Simulation summary

InGaNAs (space group R3m) by DFT-PBEsol (remark: doubtful) -> average Fermi velocity 4.571 10⁵ m/s
FePtGa2 (space group P4/mmm, #123) by DFT-PBEsol -> average Fermi velocity 4.789 10⁵ m/s, isotropic shear modulus μ (Hill approximation) 55.16 GPa, elastic stiffness coefficient c11 239.5 GPa, elastic stiffness coefficient c12 196.0 GPa, elastic stiffness coefficient c13 174.1 GPa, elastic stiffness coefficient c33 276.2 GPa
BaSi (space group Cmcm) by optB88-vdW (remark: doubtful) -> average Fermi velocity 2.892 10⁵ m/s
BaAu2 (space group P6/mmm, #191) by DFT-r2SCAN -> average Fermi velocity 7.372 10⁵ m/s
AgAl3 (space group R-3m, #166) by vdW-DF-C09 (remark: doubtful) -> average Fermi velocity 9.848 10⁵ m/s
gold (space group Im-3m, #229) by PW91 -> average Fermi velocity 14.13 10⁵ m/s
NiFe (space group R-3m, #166) by DFT-PBEsol -> average Fermi velocity 3.617 10⁵ m/s, electron spin polarization in an energy window around EF -51.02 %, maximum site-projected spin moment 2.460 Bohr magnetons; vs experimental value: NiFe (alloy, Fm-3m): ordered moment = 2.6 μB (for Fe, neutron diffuse scattering)
TiS (space group P-6m2) by DFT-PBEsol -> average Fermi velocity 2.180 10⁵ m/s